trigonal PbGe₂Se₂Te (P3m1) | rMS-RPBEl | V/N: 26.4 Å³ per atom
monoclinic PdCu₃Au intermetallic (Cm), at a pressure of 4 GPa | PBEsol | V/N: 12.9 Å³ per atom
cubic Cs₂KNiF₆ (cesium potassium nickel fluoride) (Fm3̄m) | r2SCAN | V/N: 17.7 Å³ per atom
Ir3Te4 (R-3m) | PBEsol | V/N: 22.8 Å³ per atom
tetragonal MoAl₄ intermetallic (I4/m) | optB88-vdW | V/N: 15.4 Å³ per atom
orthorhombic MnSi₆ (manganese silicide) (Cmcm) | PET-OMat-S (machine-learned potential) | V/N: 13.6 Å³ per atom
orthorhombic LaAuSbBi (Pmm2), uniaxial [001] strain of -2% | r2SCAN | V/N: 27.2 Å³ per atom
rhombohedral ordered Zr₀.₅Ti₀.₅PdSi (R3m), +1.6% biaxial strain parallel to (112̄0) | r2SCAN | V/N: 18.0 Å³ per atom
orthorhombic ordered Ge₀.₅Si₀.₅O₂ (Fdd2), uniaxial [001] strain of +3% | r2SCAN | V/N: 15.1 Å³ per atom
tetragonal CsK₂MnS₄ (cesium potassium manganese sulfide) (I4̄2m) | r2SCAN | V/N: 32.7 Å³ per atom
orthorhombic CN₆O (Pnma), at a pressure of 4 GPa | PET-MAD-S 1.6+D3(BJ) (machine-learned potential) | V/N: 10.9 Å³ per atom [expt.: CN6O (Pnma) at ambient pressure: volume 13.58 Å³/atom (150 K, diffraction)]
rhombohedral ordered Hg₂Se₀.₅S₀.₅ (R3̄m) | PBEsol | V/N: 23.0 Å³ per atom
Y3Tl (Pm-3m), +1.5% biaxial strain in the (111) plane | HSE06 | V/N: 29.6 Å³ per atom
tetragonal Ru₂NiSn intermetallic (P4/mmm) | LDA | V/N: 13.8 Å³ per atom
rhombohedral SrGeF (R3̄m) | PBEsol | V/N: 20.5 Å³ per atom
gray Se | MACE-MPA-0+D3(BJ) (machine-learned potential) | V/N: 28.7 Å³ per atom [expt.: volume 27.26 Å³/atom (diffraction)]